- gadolinium oxide in R-3, No. 148: DFT (r2SCAN) (remark: the magnetic order is undecided) magnetic moment per atom 0.70 μB/atom
- Y3Co2B2N3 in I4/mmm: r2SCAN, from the optical spectrum conduction-electron plasma energy 2.47 eV
- silver zirconium fluoride (AgZrF6) in P-1, No. 2: DFT (r2SCAN) ρ 4.20 g/cm3, energy above the convex hull of competing phases 70 meV per atom, cohesive energy 4.69 eV/atom
- L21 Co2NbAl: DFT (r2SCAN) highest magnetic moment on any atom 1.20 μ_B, μ0M 0.45 T, magnitude of the spin polarisation of the Fermi-level density of states 100 %, min(E_non-FM) − EFM 125 meV per magnetic atom [experiment: ordered moment 0.67 μB (for Co), saturation moment per atom 0.3375 μB]